When Ag2InGaO4 (P-6m2) is calculated with r2SCAN meta-GGA, the D_calc is 7.230 g/cm³, the average nearest-neighbor distance is 2.078 angstrom, the a-axis length is 3.128 angstrom, the c is 25.16 angstrom and the ⟨d⟩ from the Ag site to its 2 NNs is 2.092 angstrom. When Ba3HfO9Zr2 (P-3m1, No. 164) (+3.38% shear strain between [0001] and [11-20]) is calculated with MACE-MPA-0 (machine-learned potential) (remark: without LO-TO splitting), the highest Γ-point phonon frequency is 752 cm^-1. We ran PBEsol+DMFT on CoNaO2 (P4/nmm, No. 129) (remark: not the ground state) and found that its maximum PM-phase persistent d-shell moment is 3.631 μB and its largest instantaneous d-shell moment m_inst is 3.672 μB. We ran r2SCAN meta-GGA on Al2AsIn2P3 (P-4m2, No. 115) and found that its ΔE_f is -0.5 eV per atom. When Cd3MgS3Te (R3m, No. 160) is calculated with r2SCAN+rVV10, the ΔE_f is -0.9 eV per atom. When AgF6GeTl (P312, No. 149) (-3% biaxial strain in the (0001) plane) is calculated with HSE06 hybrid DFT, the calculated direct gap E_g,dir is 4.958 eV. When Au2CaGa2Sr (P-3m1, No. 164) (-0.75% uniaxial strain along [1-100]) is calculated with DFT (PBEsol), the lowest optical phonon frequency at Γ (imaginary shown as negative) is 57.65 cm^-1. When Zr2GaBi3 (P-4m2) is calculated with PET-OMat-S (machine-learned potential) (remark: without LO-TO splitting), the highest Γ-point phonon frequency is 168 cm^-1. When CGe5Sn2 (Cmm2, No. 35) (+1.6% biaxial strain in the (100) plane, other dimensions held) is calculated with HSE06 hybrid DFT, the calculated band gap E_g is 0.0 eV. When V2ZnZr3 (P4/mmm, No. 123) is calculated with r2SCAN meta-GGA (remark: not the ground state; doubtful; without LO-TO splitting), the highest Γ-point phonon frequency is 222 cm^-1. We ran vdW-DF3-opt1 on C4NbTaV2 (Pmm2, No. 25) and found that its ΔE_f is -0.6 eV per atom. When Bi2ClIO2 (P4mm, No. 99) is calculated with DFT (PBEsol), the elastic modulus C33 is 19.84 GPa, the elastic modulus C44 is 13.91 GPa, the polycrystalline Poisson's ratio ν (Hill average) is 0.230, the isotropic aggregate V_P is 2.811 km/s, the shear sound speed (polycrystalline) is 1.664 km/s and the Debye temperature from elastic constants is 197.4 K. When Ca2HgCuP2 (P-6m2) is calculated with HSE06 hybrid DFT, the average volume per atom is 21 Å3/atom. When Cu3GaTi2 (R-3m, No. 166) is calculated with HSE06 hybrid DFT, the DOS within ~0.2 eV of E_F is 0.391 states/eV per atom, the electron spin polarization in an energy window around E_F is -16.33 % and the maximum atom-resolved spin moment is 1.313 μB. When Al2O4Zn spinel is calculated with AM05+U, the calculated direct gap E_g,dir is 4.543 eV. When Ag6F8Sr (R-3, No. 148) (+1.5% uniaxial strain along [1-100]) is calculated with PET-MAD-S 1.6 (machine-learned potential), the average volume per atom is 16 Å3/atom. We ran PET-OMAD-S (machine-learned potential) on CuIn3Sb2Te2 (P-4m2, No. 115) (remark: without LO-TO splitting) and found that its highest Γ-point phonon frequency is 181 cm^-1. We ran DFT (PBEsol) on CdI4Li2 (P-42m, No. 111) (-1.2% biaxial strain in the (001) plane) and found that its ε(0) is 6. When GeSbS3 (R3m) is calculated with r2SCAN+rVV10, the compression modulus is 39 GPa. When Ti2TaRh3 (P4/mmm) is calculated with r2SCAN meta-GGA, the ρλ along the c-axis is 8.559 10⁻¹⁶ Ω m². When CrPt2Pd (P4/mmm) is calculated with r2SCAN meta-GGA, the net magnetization is 0.7 μB/atom. When CGaRe2 (P6_3/mmc, No. 194) is calculated with rSCAN, the calculated band gap E_g is 0.0 eV. When Cl6CsLaNa2 (R3, No. 146) is calculated with HSE06 hybrid DFT, the ΔE_f is -2.2 eV per atom. We ran r2SCAN meta-GGA on AlO4V (F-43m, No. 216) and found that its average volume per atom is 21 Å3/atom. We ran G0W0+BSE on SnHf2SiO8 (Cmmm) and found that its index of refraction at 589 nm (excitons included) is 2.009. When SnSe2 (Fd-3m) is calculated with PBEsol+D3(BJ), the calculated band gap E_g is 0.3 eV. Experiment gives SnSe2 (1T layered hexagonal (trigonal), P-3m1) a band gap of 1.21 eV (77.6 K, scanning tunneling spectroscopy). When GaAl4As4Sb (Imm2) (on the lattice of InAl4As4Sb) is calculated with GW (G0W0@r2SCAN), the calculated band gap E_g is 1.9 eV. We ran HSE06 hybrid DFT on Ta2Si (I4/mcm) (+1.2% uniaxial strain along [100]) and found that its lowest optical phonon frequency at Γ (imaginary shown as negative) is 110.6 cm^-1. When Mg2P4SiSn (I-4, No. 82) is calculated with rVV10, the CBM effective mass is 0.49 m0. When AlBP2 (Pmc2_1, No. 26) is calculated with DFT (PBEsol), the average volume per atom is 16 Å3/atom. We ran r2SCAN meta-GGA on Ca3NSb (P63/mmc) and found that its calculated band gap E_g is 1.0 eV. We ran PET-OMat-S (machine-learned potential) on Cd3Zn2SeTe4 (R3m) and found that its average volume per atom is 32 Å3/atom.